{"compound": "Ni2GeSi", "space_group": "P21", "system": "+2.4% biaxial strain in the (001) plane", "method": "PBEsol", "electronic density of states near the Fermi level (within about 0.2 eV) [states/eV per atom]": 0.377, "strain energy [meV atom⁻¹]": 6.551, "average in-plane stress (tensile positive) [GPa]": 3.613}
{"compound": "S4SnTi", "space_group": "Imma, orthorhombic", "system": "-3% biaxial strain in the (001) plane", "method": "PBE", "strain energy [meV atom⁻¹]": 10.69, "average in-plane stress (tensile positive) [GPa]": -2.553}
{"compound": "orthorhombic perovskite MgTiO3", "space_group": "Pnma", "method": "SevenNet-0 (machine-learned potential)", "cell volume per atom [Å^3/atom]": 10, "lab value": "MgTiO3 (R-3): volume 10.26 Å³/atom (diffraction)"}
{"compound": "MgSiO3", "space_group": "R32", "system": "-1.2% uniaxial strain along [1-100]", "method": "PBE", "average electron effective mass [mₑ]": 0.38}
{"compound": "GaH4Li4", "space_group": "I4/m, tetragonal", "method": "PET-OMat-S (machine-learned potential)", "lowest Γ-point phonon frequency excluding acoustic modes (imaginary reported as negative) [cm^-1]": 162.7}
{"compound": "cubic diamond (carbon)", "method": "PBE+D4", "cell volume per atom [Å^3/atom]": 6, "lab value": "volume 5.67 Å³/atom (303 K, diffraction)"}
{"compound": "MgSnO2", "space_group": "P4/nmm", "method": "PBE", "configurational energy (Imma ordering taken as zero) [meV atom⁻¹]": -22.65}
{"compound": "CuFe2S4", "space_group": "Fd-3m, cubic", "system": "at 1.5 GPa", "method": "SevenNet-0 (machine-learned potential)", "cell volume per atom [Å^3/atom]": 16}
{"compound": "MoReS2Te2", "space_group": "P-6m2", "method": "r2SCAN", "remark": "doubtful: it includes the strain energy of another functional's geometry", "ΔE_f [eV/atom]": -0.3}
{"compound": "manganese(II) sulfide", "space_group": "I-4m2, tetragonal", "system": "+2% biaxial strain in the (001) plane", "method": "HSE06", "calculated bandgap energy [eV]": 3.4}
{"compound": "CsCl-type HgMn", "system": "-1% uniaxial strain along [001]", "method": "PBEsol", "mass per unit volume [g/cm³]": 12.55, "average nearest-neighbor distance ⟨d_NN⟩ [Å]": 2.800, "shortest Mn–neighbor distance in the first coordination shell [Å]": 2.800, "distance from Mn to its farthest first-shell neighbor [Å]": 2.800, "mean transverse normal strain [%]": 0.510}
{"compound": "NbO8SiZr2", "space_group": "Cmmm, orthorhombic", "method": "PBE", "calculated bandgap energy [eV]": 0.0}